Computed values

1. CuPt-ordered InP$_{0.5}$As$_{0.5}$: PBE+D3(BJ) (remark: doubtful: it includes the strain energy of another functional's geometry) energy of formation -0.18 eV per atom
2. monoclinic Ti$_{3}$VO$_{8}$ (space group Cm, monoclinic): r²SCAN net moment 0.08 μB per atom
3. NaCl-type silver chloride(001), 10.9 Å thick: HSE03 calculated band gap 2.34 eV [observed: bulk AgCl (Fm-3m): band gap = 3.25 eV]
4. cadmium sulfide, (11-20) thin film, thickness ~8 Å, Te replacing the outermost S atoms: GGA-PBE mean distance to the nearest neighbour 2.607 Å, height between the outermost atoms 7.475 Å, distance from a replaced site to the nearest atom of the rest of the film 2.776 Å
5. cubic LuCu$_{5}$, neutral Cu monovacancy (16-fold site), Lu-rich environment, 24 atoms per supercell: GGA-PBE defect formation energy 0.93 eV
6. zinc-blende BP (space group F-43m), (110) surface, 12.8 Å film: r2SCAN+D3(BJ) electron affinity 5.05 eV
7. In3GaAlP5 (space group R3m): PET-OMat-S (machine-learned potential) energy of formation -0.32 eV per atom
8. Mo2S3Se (space group P3m1), neutral Se-on-Mo antisite (next to 3 S and 3 Se), 24-atom cell: PBE+D3(BJ) calculated widest gap near the Fermi level 0.326 eV, calculated gap between filled and empty levels 0.000 eV [observed: Mo2S3Se (alloy, P63/mmc): optical gap = 1.79 eV (1 layer, photoluminescence)]
9. monoclinic WMo$_{3}$Te$_{6}$S$_{2}$ (space group Pm, monoclinic): PW91 mean electron mass 0.62 electron masses
10. rhombohedral silver indium telluride(11-20) (space group R3m, rhombohedral), 9.3 Å thick: PET-OMat-S (machine-learned potential) surface energy 0.17 J/m²
11. 4H-SnSe2 (space group P63mc), sheet, 5 layers: DFT-LDA (remark: doubtful) ionization potential 6.01 eV
12. rhombohedral ZrTiCSe (space group R3m, rhombohedral), substitutional Te on the Se site, 1 in every 7 substituted: DFT-LDA density of states within about 0.4 eV of the Fermi level 0.385 states/eV per atom
13. monoclinic KLiTaNbO$_{6}$ (space group C2, monoclinic): GGA-PBEsol (remark: doubtful) hole mass (harmonic mean over directions) 1.658 m_e
14. ilmenite-type lithium niobate(0001) (space group R-3, rhombohedral), 9.4 Å thick: GGA-PBEsol ionization potential 6.78 eV
15. bismuth selenide, two-dimensional crystal: revPBE calculated widest gap near the Fermi level 0.987 eV, calculated gap between filled and empty levels 0.987 eV
16. WGeSi, (110) film, about 9 Å thick, with V for the outermost Ge: GGA-PBE density of states within about 0.2 eV of the Fermi level 0.801 states/eV per atom